Computed values

SnAgNi2 [Cmcm]
functional: DFT (r2SCAN)
room-temperature resistivity: 12.3 μΩ cm

NbO [Pm-3m], at 5 GPa
functional: DFT (PBEsol)
room-temperature resistivity: 13.6 μΩ cm
measured: NbO (Pm-3m) at ambient pressure: resistivity 20 μΩ cm (300 K, approximate, NbOx with x 0.98 to 1.02)

InLi2Pt [P4/mmm], using the PtAu2In cell parameters
functional: DFT (r2SCAN)
room-temperature resistivity: 15.9 μΩ cm

CoRuMgSi [F-43m]
functional: DFT (PBEsol)
room-temperature resistivity: 6.1 μΩ cm

CaF2-type cobalt disilicide, (110) biaxial strain, ε = +2%
functional: DFT (PBEsol)
room-temperature resistivity: 10.6 μΩ cm
measured: unstrained CoSi2 (Fm-3m): resistivity 15 μΩ cm (single crystal, 298 K, high residual resistivity from defects)

Ni3PdSi4 [Amm2], biaxially strained by +2% in the (100) plane, cell otherwise fixed
functional: DFT (PBEsol)
room-temperature resistivity: 13.6 μΩ cm

CaHfP [P4/nmm]
functional: DFT (r2SCAN)
room-temperature resistivity: 20.0 μΩ cm

RuLaGe [P4/nmm]
functional: DFT (PBEsol)
room-temperature resistivity: 55.3 μΩ cm

In2Rh [Fm-3m]
functional: DFT (PBEsol)
room-temperature resistivity: 7.5 μΩ cm

AgCuTa [P4/nmm]
functional: DFT (PBEsol)
room-temperature resistivity: 16.4 μΩ cm

AlPt5Hf [P4/mmm]
functional: DFT (r2SCAN)
room-temperature resistivity: 8.9 μΩ cm

tantalum phosphide (TaP) [R3m]
functional: DFT (PBEsol)
room-temperature resistivity: 67.0 μΩ cm
measured: TaP (I41md): resistivity 77.98 μΩ cm (single crystal, in the basal plane, 300 K, dc transport in a PPMS)